{"compound": "In2AlP3", "space_group": "Imm2", "system": "(010) surface, thickness t = 6.1 Å", "method": "HSE06@PBE", "theoretical band gap [eV]": 1.2}
{"compound": "ordered In0.5Al0.5P", "space_group": "Cm", "method": "HSE06@PBE", "theoretical band gap [eV]": 2.1, "experimental value": "In0.5Al0.5P (alloy, F-43m): smallest direct gap = 2.69 eV (film, 5 K)"}
{"compound": "Al2Ga4Se3S3", "space_group": "Cm", "method": "r²SCAN+D3(BJ)", "theoretical band gap [eV]": 1.7}
{"compound": "PbCd4Se5", "space_group": "Imm2", "system": "(100) surface, thickness t = 4.4 Å", "method": "optB88-vdW", "theoretical band gap [eV]": 2.0}